Simulation summary

r2SCAN+SOC predicts that V (Pm-3n) has a calculated bandgap energy of 0.00 eV. Experiment gives V (Im-3m) a band gap of 0 eV (a metal, no gap).
LDA predicts that LaLu3O6 (R3) (on the lattice of LaY3O6) has a calculated bandgap energy of 3.72 eV.